Crystal, Symmetry, System, Method, Remark, Result, experiment
AlN (aluminum nitride), No. 187, at p = 3 GPa, PW91, -, cell volume per atom 8.9 Å³ per atom, AlN (P63mc) at ambient pressure: volume 10.43 Å³/atom (diffraction)
InAlPAs, No. 25, uniaxial strain ε = -1% along [100], DFT-HSE06, -, calculated lowest direct bandgap 1.765 eV, -
Ba2PbZr3O9, P4/mmm, at 5 GPa, BLYP, doubtful, hole eff. mass (directional harmonic avg.) 1.648 m₀, -
lithium copper oxide (Li₃Cu₅O₄), No. 5, -, DFT-PBEsol, doubtful, hole eff. mass (directional harmonic avg.) 1.002 m₀, -
Sn₃SSeTe, No. 156, -, WC, -, formation energy per atom -0.39 eV atom⁻¹, -
indium gallium aluminum oxide (InGa₂AlO₆), No. 8, +0.8% (001) biaxial strain, DFT-PBE, -, cell volume per atom 11.7 Å³ per atom, -
nickel sulfide (NiS₃), No. 47, -, DFT-r2SCAN, doubtful, mean Fermi speed 6.547 10⁵ m/s, -
lithium copper zirconium antimonide (LiCuZr₄Sb₆), No. 121, uniaxial strain ε = -2% along [110], DFT-PBEsol, doubtful, total energy per atom referenced to zero strain 1.753 meV per atom, -
AlBAs₂, No. 160, -, PW91, without LO-TO splitting, highest optical phonon frequency at Γ 620 cm⁻¹, -
InScAsI, No. 187, -, vdW-DF-cx, -, calculated band gap Eg 0.00 eV, -
lead tin sulfide (Pb₃Sn₂S₇), No. 139, -, DFT-r2SCAN, doubtful: it includes the strain energy of another functional's geometry, formation energy per atom -0.33 eV atom⁻¹, -
indium gallium arsenide (In₂Ga₃As₅), No. 5, uniaxial strain ε = -1.2% along [100], DFT-PBEsol, -, longest Ga–X distance (X = first-shell neighbor) 2.465 Å; mean strain normal to the load axis 0.370 %, -